DFT results

Within r²SCAN, CsCl-type CsI is found to have an average volume per atom of 49.0 Å^3/atom. Experimentally, it has a volume of 47.62 Å³/atom (diffraction).
LaBi3O6 (P1, no. 1) was studied in r2SCAN+rVV10, where its average volume per atom equals 17.4 Å^3/atom.